First-principles data

Compound; Symmetry; Case; Method; Computed bandgap [eV]; measured
Hg₄S₂SeTe; No. 121; on the lattice of Cd4S2SeTe; HSE06; 0.00; -
Cd4MgZnSe5Te; Cm; -2% biaxial strain in the (001) plane; r²SCAN0+SOC; 2.43; -
Sc₂AlGaN₄; No. 12; -; HSE06; 2.29; -
GaAl₂P₃; No. 156; +3% uniaxial strain along [0001]; HSE06@PBE; 2.14; -
VCo₂Zn; No. 139; -; PBEsol; 0.00; -
ordered Mg₀.₅Hg₀.₅Te; No. 115; -; r2SCAN; 1.00; -
GeSi2C2Sn; I-4m2; -; LDA (VWN); 0.00; -
ZrSe₂; No. 166; -; HSE06; 0.89; ZrSe2 (P-3m1): band gap = 1.18 eV
InSbO₂; No. 166; -; optB86b-vdW; 0.00; -
NbTiSi₂; No. 38; -; SG4; 0.00; -
Nb₇Ir; No. 139; on the lattice of V7Ir; HSE06; 0.00; -
IrAl₇; No. 65; -; r²SCAN+rVV10; 0.00; -
LaO2; Amm2; -; r2SCAN; 2.73; -
ordered Hf₀.₇₅Zr₀.₂₅O₂; No. 6; -; PBEsol; 3.15; -
NaTlBa₂Br₆; No. 146; -; SOGGA11-X; 6.39; -
NaLaIn2Cl6; R3; -; DD-RSH-CAM; 5.73; -
Ni₂GeO₆; No. 12; -; ωB97X; 7.55; -
HfSnPtSe₆; No. 146; -2.4% biaxial strain in the (0001) plane; HSE06+D3(BJ); 1.30; -
CaLaNi₂Si₄; No. 38; at 6 GPa; r²SCAN+rVV10; 0.00; -
PtSeSO₈; No. 8; -0.8% biaxial strain in the (010) plane; r²SCAN+D3(BJ); 2.28; -
MgCdPt₂In₂; No. 115; -; rMS-RPBEl; 0.00; -
Ba₅P₄; No. 64; -1.5% biaxial strain in the (001) plane; HSE06; 1.58; -
GePtS2Se2; Imm2; on the lattice of SnPtS2Se2; evGW@r²SCAN; 1.26; -
SnGe7Si4; P1; -; rev-vdW-DF2; 0.24; -
HfZrPd4; F-43m; on the lattice of HfZrNi4; HSEsol; 0.00; -
SiCN₂; No. 31; +2% biaxial strain in the (001) plane; PBEsol; 1.43; -
ordered Cd₀.₅Mg₀.₅S; No. 31; -; optB88-vdW; 1.86; -
AgNa₂BiBr₆; No. 146; -; DD-PBE0; 3.90; -
Mg₂RuSn; No. 194; on the lattice of Mg2RuGa; HSE06; 0.00; -
LiCa₂AgCl₆; No. 146; -; PBEsol+D3(BJ); 3.93; -
CsPbCl3; R-3c; -; PBEsol+D3(BJ); 1.93; -
MgSiO₃; No. 161; -; r2SCAN; 6.44; MgSiO3 (enstatite, Pbca): band gap = 8.8 eV (300 K, normal-incidence specular reflectance)